| crystal | symmetry | case | functional | result | measured |
|---|---|---|---|---|---|
| Be₄GeTe₅ | P3m1 | temperature: 300 | Boltzmann equation in r2SCAN+rVV10 | r2SCAN BTE lattice thermal conductivity at 300 K, averaged over x, y and z 11.20 W/m-K; vdW-corrected r2SCAN phonon thermal conductivity κ_ph in the direction of poorest heat conduction at 300 K 2.35 W/m-K; lattice thermal conductivity anisotropy κ_max/κ_min at 300 K (dispersion-corrected r2SCAN) 6.7; mode-averaged phonon linewidth normalized by frequency at 300 K in r2SCAN with van der Waals corrections 0.5 %; coherence fraction κ_C/(κ_P + κ_C) at 300 K from r2SCAN BTE calculations 0.93 % | - |
| Al₃SbTe₃ | Amm2 | temperature: 300 | Boltzmann equation in r2SCAN+rVV10 | r2SCAN BTE lattice thermal conductivity at 300 K, averaged over x, y and z 3.81 W/m-K; vdW-corrected r2SCAN phonon thermal conductivity κ_ph in the direction of poorest heat conduction at 300 K 2.01 W/m-K; lattice thermal conductivity anisotropy κ_max/κ_min at 300 K (dispersion-corrected r2SCAN) 3.2; mode-averaged phonon linewidth normalized by frequency at 300 K in r2SCAN with van der Waals corrections 1.0 %; coherence fraction κ_C/(κ_P + κ_C) at 300 K from r2SCAN BTE calculations 1.00 % | - |
| Al₃AgSb₂Te₂ | Pmc2₁ | temperature: 300 | Boltzmann equation in r2SCAN+rVV10 | r2SCAN BTE lattice thermal conductivity at 300 K, averaged over x, y and z 2.58 W/m-K; vdW-corrected r2SCAN phonon thermal conductivity κ_ph in the direction of poorest heat conduction at 300 K 0.93 W/m-K; lattice thermal conductivity anisotropy κ_max/κ_min at 300 K (dispersion-corrected r2SCAN) 4.4; mode-averaged phonon linewidth normalized by frequency at 300 K in r2SCAN with van der Waals corrections 1.6 %; coherence fraction κ_C/(κ_P + κ_C) at 300 K from r2SCAN BTE calculations 3.99 % | - |
| SnSc₂S₅ | C2/m | temperature: 300 | Boltzmann equation in r2SCAN | r2SCAN BTE lattice thermal conductivity at 300 K, averaged over x, y and z 4.94 W/m-K; r2SCAN phonon thermal conductivity κ_ph in the direction of poorest heat conduction at 300 K 2.05 W/m-K; κ_L,max/κ_L,min (r2SCAN, 300 K) 4.2; r2SCAN average phonon linewidth-to-frequency ratio at 300 K 2.0 %; coherence fraction κ_C/(κ_P + κ_C) at 300 K from r2SCAN BTE calculations 3.65 % | - |
| PbSnS2 | P21/m | temperature: 300 | Boltzmann equation in r2SCAN+rVV10 | r2SCAN BTE lattice thermal conductivity at 300 K, averaged over x, y and z 1.27 W/m-K; smallest eigenvalue of the κ_L tensor at 300 K (r2SCAN-BTE) 0.80 W/m-K; highest-to-lowest directional ratio of lattice thermal conductivity κ_l at 300 K obtained by solving the BTE with r2SCAN force constants 2.47; mean relative phonon linewidth at 300 K (BTE, r2SCAN) 3.52 %; coherence fraction κ_C/(κ_P + κ_C) at 300 K from r2SCAN BTE calculations 15.33 % | PbSnS2 (alloy, Pnma): thermal conductivity = 0.4 W/(m K) (95% dense, 295 K, laser flash) |
| B3 BeSe | - | temperature: 300 | Boltzmann equation in r2SCAN+rVV10 | r2SCAN BTE lattice thermal conductivity at 300 K, averaged over x, y and z 105.32 W/m-K; smallest eigenvalue of the κ_L tensor at 300 K (r2SCAN-BTE) 105.32 W/m-K; highest-to-lowest directional ratio of lattice thermal conductivity κ_l at 300 K obtained by solving the BTE with r2SCAN force constants 1.00; mode-averaged phonon linewidth normalized by frequency at 300 K in r2SCAN with van der Waals corrections 0.2 %; coherence fraction κ_C/(κ_P + κ_C) at 300 K from r2SCAN BTE calculations 0.35 % | - |
| Mo₂RbO₄ | P1 | temperature: 300 | Boltzmann equation in r2SCAN | r2SCAN BTE lattice thermal conductivity at 300 K, averaged over x, y and z 5.14 W/m-K; smallest eigenvalue of the κ_L tensor at 300 K (r2SCAN-BTE) 2.23 W/m-K; highest-to-lowest directional ratio of lattice thermal conductivity κ_l at 300 K obtained by solving the BTE with r2SCAN force constants 3.12; mean relative phonon linewidth at 300 K (BTE, r2SCAN) 1.37 %; coherence fraction κ_C/(κ_P + κ_C) at 300 K from r2SCAN BTE calculations 4.75 % | - |
| LiBSe₂ | I4̄2d | temperature: 300, grain: 20 | Boltzmann equation in r2SCAN+rVV10 | r2SCAN BTE lattice thermal conductivity at 300 K, averaged over x, y and z 10.50 W/m-K; smallest eigenvalue of the κ_L tensor at 300 K (r2SCAN-BTE) 10.09 W/m-K; highest-to-lowest directional ratio of lattice thermal conductivity κ_l at 300 K obtained by solving the BTE with r2SCAN force constants 1.12; mean relative phonon linewidth at 300 K (BTE, r2SCAN) 1.30 %; coherence fraction κ_C/(κ_P + κ_C) at 300 K from r2SCAN BTE calculations 2.00 %; orientationally averaged lattice contribution to the thermal conductivity for a crystallite size of 20 nm at 300 K (vdW-corrected r2SCAN) 3.3 W/m-K | - |
| MgSb2O4 | P42/mbc | temperature: 300 | Boltzmann equation in r2SCAN | r2SCAN BTE lattice thermal conductivity at 300 K, averaged over x, y and z 4.51 W/m-K; smallest eigenvalue of the κ_L tensor at 300 K (r2SCAN-BTE) 3.54 W/m-K; highest-to-lowest directional ratio of lattice thermal conductivity κ_l at 300 K obtained by solving the BTE with r2SCAN force constants 1.82; mean relative phonon linewidth at 300 K (BTE, r2SCAN) 1.71 %; coherence fraction κ_C/(κ_P + κ_C) at 300 K from r2SCAN BTE calculations 6.65 % | - |
| AlMg₂SbN₄ | I4̄ | temperature: 300 | Boltzmann equation in r2SCAN+rVV10 | r2SCAN BTE lattice thermal conductivity at 300 K, averaged over x, y and z 54.15 W/m-K; vdW-corrected r2SCAN phonon thermal conductivity κ_ph in the direction of poorest heat conduction at 300 K 53.5 W/m-K; highest-to-lowest directional ratio of lattice thermal conductivity κ_l at 300 K obtained by solving the BTE with r2SCAN force constants 1.03; mean relative phonon linewidth at 300 K (BTE, r2SCAN) 0.34 %; coherence fraction κ_C/(κ_P + κ_C) at 300 K from r2SCAN BTE calculations 0.17 % | - |
| BePO₂N | Cm | temperature: 300 | Boltzmann equation in r2SCAN | r2SCAN BTE lattice thermal conductivity at 300 K, averaged over x, y and z 88.87 W/m-K; r2SCAN phonon thermal conductivity κ_ph in the direction of poorest heat conduction at 300 K 45.9 W/m-K; highest-to-lowest directional ratio of lattice thermal conductivity κ_l at 300 K obtained by solving the BTE with r2SCAN force constants 3.19; mean relative phonon linewidth at 300 K (BTE, r2SCAN) 0.40 %; coherence fraction κ_C/(κ_P + κ_C) at 300 K from r2SCAN BTE calculations 0.00 % | - |
| Ag2MgSnTe4 | I-4 | temperature: 300 | Boltzmann equation in r2SCAN | r2SCAN BTE lattice thermal conductivity at 300 K, averaged over x, y and z 1.29 W/m-K; smallest eigenvalue of the κ_L tensor at 300 K (r2SCAN-BTE) 1.25 W/m-K; highest-to-lowest directional ratio of lattice thermal conductivity κ_l at 300 K obtained by solving the BTE with r2SCAN force constants 1.10; mean relative phonon linewidth at 300 K (BTE, r2SCAN) 4.26 %; coherence fraction κ_C/(κ_P + κ_C) at 300 K from r2SCAN BTE calculations 5.52 % | - |
| ordered Hg₀.₅Cd₀.₅Se | P4̄m2 | temperature: 300 | Boltzmann equation in r2SCAN+rVV10 | r2SCAN BTE lattice thermal conductivity at 300 K, averaged over x, y and z 0.68 W/m-K; smallest eigenvalue of the κ_L tensor at 300 K (r2SCAN-BTE) 0.53 W/m-K; highest-to-lowest directional ratio of lattice thermal conductivity κ_l at 300 K obtained by solving the BTE with r2SCAN force constants 1.45; mode-averaged phonon linewidth normalized by frequency at 300 K in r2SCAN with van der Waals corrections 6.7 %; coherence fraction κ_C/(κ_P + κ_C) at 300 K from r2SCAN BTE calculations 12.51 % | - |
| ordered Mg₀.₈₇₅Zn₀.₁₂₅O | Fm3̄m | temperature: 300 | Boltzmann equation in r2SCAN | r2SCAN BTE lattice thermal conductivity at 300 K, averaged over x, y and z 21.31 W/m-K; r2SCAN phonon thermal conductivity κ_ph in the direction of poorest heat conduction at 300 K 21.3 W/m-K; highest-to-lowest directional ratio of lattice thermal conductivity κ_l at 300 K obtained by solving the BTE with r2SCAN force constants 1.00; mean relative phonon linewidth at 300 K (BTE, r2SCAN) 1.07 % | - |
| InAgSiTe₄ | I4̄ | temperature: 300 | Boltzmann equation in r2SCAN | r2SCAN BTE lattice thermal conductivity at 300 K, averaged over x, y and z 2.09 W/m-K; smallest eigenvalue of the κ_L tensor at 300 K (r2SCAN-BTE) 1.97 W/m-K; highest-to-lowest directional ratio of lattice thermal conductivity κ_l at 300 K obtained by solving the BTE with r2SCAN force constants 1.09; mean relative phonon linewidth at 300 K (BTE, r2SCAN) 1.63 %; coherence fraction κ_C/(κ_P + κ_C) at 300 K from r2SCAN BTE calculations 2.10 % | - |
| ordered Mg₀.₅Zn₀.₅Sb₂ | Pc | temperature: 300 | Boltzmann equation in r2SCAN | r2SCAN BTE lattice thermal conductivity at 300 K, averaged over x, y and z 4.56 W/m-K; smallest eigenvalue of the κ_L tensor at 300 K (r2SCAN-BTE) 4.01 W/m-K; highest-to-lowest directional ratio of lattice thermal conductivity κ_l at 300 K obtained by solving the BTE with r2SCAN force constants 1.31; mean relative phonon linewidth at 300 K (BTE, r2SCAN) 0.90 %; coherence fraction κ_C/(κ_P + κ_C) at 300 K from r2SCAN BTE calculations 0.80 % | - |
| RhBO₃ | R3̄c | temperature: 300 | Boltzmann equation in r2SCAN | r2SCAN BTE lattice thermal conductivity at 300 K, averaged over x, y and z 63.16 W/m-K; r2SCAN phonon thermal conductivity κ_ph in the direction of poorest heat conduction at 300 K 58.2 W/m-K; highest-to-lowest directional ratio of lattice thermal conductivity κ_l at 300 K obtained by solving the BTE with r2SCAN force constants 1.13; mean relative phonon linewidth at 300 K (BTE, r2SCAN) 0.56 %; coherence fraction κ_C/(κ_P + κ_C) at 300 K from r2SCAN BTE calculations 0.53 % | - |
| Ta₂SiO₆ | P4₂/mnm | temperature: 300, grain: 20 | Boltzmann equation in r2SCAN | r2SCAN BTE lattice thermal conductivity at 300 K, averaged over x, y and z 26.26 W/m-K; smallest eigenvalue of the κ_L tensor at 300 K (r2SCAN-BTE) 24.86 W/m-K; highest-to-lowest directional ratio of lattice thermal conductivity κ_l at 300 K obtained by solving the BTE with r2SCAN force constants 1.17; mean relative phonon linewidth at 300 K (BTE, r2SCAN) 0.84 %; coherence fraction κ_C/(κ_P + κ_C) at 300 K from r2SCAN BTE calculations 1.08 %; r2SCAN orientationally averaged lattice thermal conductivity κ_lat for 20 nm grains at 300 K 6.9 W/m-K | - |
| LaSiN₂H | Pca2₁ | temperature: 300 | Boltzmann equation in r2SCAN | r2SCAN BTE lattice thermal conductivity at 300 K, averaged over x, y and z 15.52 W/m-K; smallest eigenvalue of the κ_L tensor at 300 K (r2SCAN-BTE) 10.46 W/m-K; highest-to-lowest directional ratio of lattice thermal conductivity κ_l at 300 K obtained by solving the BTE with r2SCAN force constants 1.89; mean relative phonon linewidth at 300 K (BTE, r2SCAN) 1.07 %; coherence fraction κ_C/(κ_P + κ_C) at 300 K from r2SCAN BTE calculations 1.60 % | - |
| Ga₄In₄GeSiTe₈ | P4̄ | temperature: 300 | Boltzmann equation in r2SCAN+rVV10 | r2SCAN BTE lattice thermal conductivity at 300 K, averaged over x, y and z 3.38 W/m-K; smallest eigenvalue of the κ_L tensor at 300 K (r2SCAN-BTE) 3.17 W/m-K; highest-to-lowest directional ratio of lattice thermal conductivity κ_l at 300 K obtained by solving the BTE with r2SCAN force constants 1.10; mean relative phonon linewidth at 300 K (BTE, r2SCAN) 1.00 %; coherence fraction κ_C/(κ_P + κ_C) at 300 K from r2SCAN BTE calculations 2.00 % | - |
| Ge₃Te₄S₂ | Fdd2 | temperature: 300 | Boltzmann equation in r2SCAN | r2SCAN BTE lattice thermal conductivity at 300 K, averaged over x, y and z 0.29 W/m-K; smallest eigenvalue of the κ_L tensor at 300 K (r2SCAN-BTE) 0.21 W/m-K; highest-to-lowest directional ratio of lattice thermal conductivity κ_l at 300 K obtained by solving the BTE with r2SCAN force constants 1.90; r2SCAN average phonon linewidth-to-frequency ratio at 300 K 5.2 %; r2SCAN coherence fraction κ_C/(κ_P + κ_C) at 300 K 36 % | - |
| ordered CdSe₀.₂₅S₀.₇₅ | I4̄2m | temperature: 300, grain: 50 | Boltzmann equation in r2SCAN | r2SCAN BTE lattice thermal conductivity at 300 K, averaged over x, y and z 8.63 W/m-K; smallest eigenvalue of the κ_L tensor at 300 K (r2SCAN-BTE) 8.58 W/m-K; highest-to-lowest directional ratio of lattice thermal conductivity κ_l at 300 K obtained by solving the BTE with r2SCAN force constants 1.01; mean relative phonon linewidth at 300 K (BTE, r2SCAN) 1.62 %; coherence fraction κ_C/(κ_P + κ_C) at 300 K from r2SCAN BTE calculations 1.33 %; r2SCAN orientationally averaged lattice thermal conductivity κ_lat for 50 nm grains at 300 K 2.6 W/m-K | - |
| CO₂ | I4̄2d | temperature: 300 | Boltzmann equation in r2SCAN | r2SCAN BTE lattice thermal conductivity at 300 K, averaged over x, y and z 127.59 W/m-K; r2SCAN phonon thermal conductivity κ_ph in the direction of poorest heat conduction at 300 K 125.2 W/m-K; highest-to-lowest directional ratio of lattice thermal conductivity κ_l at 300 K obtained by solving the BTE with r2SCAN force constants 1.06; mean relative phonon linewidth at 300 K (BTE, r2SCAN) 0.36 %; coherence fraction κ_C/(κ_P + κ_C) at 300 K from r2SCAN BTE calculations 0.29 % | - |
| Hf₆RbCsO₁₃ | Cm | temperature: 300 | Boltzmann equation in r2SCAN | r2SCAN BTE lattice thermal conductivity at 300 K, averaged over x, y and z 4.10 W/m-K; r2SCAN phonon thermal conductivity κ_ph in the direction of poorest heat conduction at 300 K 2.25 W/m-K; κ_L,max/κ_L,min (r2SCAN, 300 K) 2.7; r2SCAN average phonon linewidth-to-frequency ratio at 300 K 1.8 %; coherence fraction κ_C/(κ_P + κ_C) at 300 K from r2SCAN BTE calculations 7.59 % | - |